Calculated properties

When Ir (space group Fd-3m) is calculated with PBE, the crystal density is 20.43 g/cm3, the avg. NN distance rNN is 2.696 Å, the a-axis lattice constant is 7.211 Å and the minimum Ir–neighbor distance d_min is 2.550 Å. In experiments on Ir (fcc, Fm-3m), the density is 22.65 g/cm³ (0 K). We ran PBEsol on WVN2 (space group Imm2) (biaxially strained by +1% in the (010) plane) and found that its mean atomic volume is 9 Å^3/atom. We ran MACE-MPA-0+D3(BJ) (machine-learned potential) on Ge3Si3N8 (space group R3) and found that its Hill shear modulus is 119.0 GPa, its VRH-averaged elastic modulus E is 303.2 GPa, its single-crystal elastic constant C11 is 410.1 GPa, its single-crystal elastic constant C12 is 145.1 GPa, its single-crystal elastic constant C13 is 116.0 GPa and its single-crystal elastic constant C33 is 444.1 GPa. When ZnMgO2 (space group R-3m) is calculated with vdW-DF-cx, the total-energy difference E − E_R3m is -93.26 meV atom⁻¹. When Ga2AlIn3P6 (space group P31m) (biaxially strained by +1% in the (0001) plane) is calculated with PBEsol, the mean atomic volume is 23 Å^3/atom. We ran PET-MAD-S 1.6 (machine-learned potential) on AgKGeF6 (space group F-43m) and found that its enthalpy of formation is -2.5 eV per atom. When Ga4ZnCdO8 (space group C2/m) (biaxially strained by +1% in the (001) plane) is calculated with SevenNet-0 (machine-learned potential), the mean atomic volume is 11 Å^3/atom. We ran Stillinger-Weber (force field) on ZnHgCdTe3 (space group P3m1) and found that its mean atomic volume is 32 Å^3/atom. When CuSr2O4 (space group I4/mmm) is calculated with rSCAN, the calculated energy gap is 0.0 eV. We ran r²SCAN+D3(BJ)-ATM on NbBiC2 (space group P6_3mc) and found that its enthalpy of formation is 0.7 eV per atom. When HfSiC2 (space group P63mc) is calculated with SevenNet-l3i5 (machine-learned potential), the single-crystal elastic constant C44 is 33.49 GPa. When B1 AgCl is calculated with PBEsol, the a-axis lattice constant is 5.445 Å, the crystal density is 5.898 g/cm3, the avg. NN distance rNN is 2.722 Å, the min. Ag–1NN distance is 2.722 Å and the distance from silver to the furthest atom in its first coordination sphere is 2.722 Å. As measured, AgCl (Fm-3m) has a = 5.549 Å (chlorargyrite) and a density of 5.56 g/cm³ (cerargyrite, given as specific gravity). When Ga3NSb2 (space group P3m1) is calculated with PBE, the enthalpy of formation is 0.2 eV per atom. We ran PBEsol on CuCo (space group P-6m2) and found that its mean atomic volume is 11 Å^3/atom. When a sheet of Bi2Te3 is calculated with PBE, the a-axis lattice constant is 4.428 Å, the avg. NN distance rNN is 3.123 Å, the vertical distance between the top and bottom atoms is 7.573 Å, the min. Bi–1NN distance is 3.083 Å and the distance from bismuth to the furthest atom in its first coordination sphere is 3.286 Å. We ran LDA on Mn2RbAsSe (space group I-4m2) (remark: not the ground state) and found that its density of states N(E) averaged over approximately EF ± 0.2 eV is 1.050 states/eV per atom, its spin polarization near EF is -52.81 % and its maximum local spin moment is 3.558 Bohr magnetons. We ran PBE on AlHfCaSrO6 (space group F-43m) (biaxially strained by -4.5% in the (001) plane) and found that its density of states N(E) averaged over approximately EF ± 0.2 eV is 0.436 states/eV per atom, its strain energy is 57.91 meV atom⁻¹ and its average in-plane stress (tensile positive) is -17.82 GPa. We ran vdW-DF on CrMnP2S6 (space group C2) (+1.5% biaxial strain in the (001) plane, other dimensions held) (remark: doubtful) and found that its density of states N(E) averaged over approximately EF ± 0.2 eV is 0.456 states/eV per atom and its spin polarization near EF is 47.89 %. When AlMg (space group R-3m) is calculated with PBEsol, the mean atomic volume is 19 Å^3/atom. When AuBr (space group I4_1/amd) (at a pressure of 6 GPa) is calculated with PBE, the orientationally averaged effective hole mass (harmonic average) is 0.245 m₀. We ran LDA on Mg2GeSiN4 (space group Pc) (+1.5% [100] uniaxial strain) and found that its calculated energy gap is 3.6 eV. We ran PBEsol on a two-dimensional crystal of MoWTe4 (uniaxial Δa/a0 = -1%, with a the shortest lattice vector) and found that its total density of states (TDOS) at EF is 0.218 states/eV per atom, its strain energy is 0.872 meV atom⁻¹ and its σ2D (uniaxial, tensile positive) is -0.542 N/m. We ran HSEsol on Cr2MnO4 (space group I4_1md) and found that its calculated min. direct gap is 3.805 eV and its maximum local spin moment is 4.457 Bohr magnetons. Experimentally, Cr2MnO4 (Fd-3m) has a band gap of 2.5 eV (single crystal, 10 K, optical conductivity onset from reflectivity). When Ga3In3PAs5 (space group Pmm2) (-0.75% [001] uniaxial strain) is calculated with PBEsol, the strain energy is 0.264 meV atom⁻¹ and the applied uniaxial stress (σ > 0 for tension) is -0.413 GPa. When MoWO6 (space group P2_1) is calculated with PBE, the orientationally averaged effective hole mass (harmonic average) is 1.664 m₀. When SrAuMnAs2 (space group I-4m2) (+3.6% shear strain between [001] and [100]) is calculated with PBEsol, the net magnetic moment μ is 0.8 μB per atom. We ran PBEsol on BiTi (space group Fm-3m) and found that its density of states N(E) averaged over approximately EF ± 0.2 eV is 1.272 states/eV per atom and its average Fermi velocity is 2.950 10⁵ m/s. We ran PET-OMat-S (machine-learned potential) on Bi2RuAlO6 (space group R-3) and found that its bulk modulus is 131 GPa. We ran PET-OMAD-S+D3(BJ) (machine-learned potential) on InSb3S6 (space group R3m) and found that its enthalpy of formation is -0.5 eV per atom. We ran PET-OMAD-S (machine-learned potential) on α-TeO2 (space group P41212) (-1.5% biaxial strain in the (100) plane) and found that its mean atomic volume is 14 Å^3/atom. In experiments on unstrained TeO2 (P41212), the volume is 14.70 Å³/atom (diffraction). We ran HSE06@PBE on wurtzite AlSb and found that its calculated min. direct gap is 1.580 eV. When AlSb (zincblende, F-43m) is measured, the smallest direct gap is 2.2 eV (300 K). When HgPb5S6 (space group P-6m2) is calculated with PBE (remark: doubtful: the gap is so narrow that the bands may be inverted), the CBM effective mass is 0.31 m₀.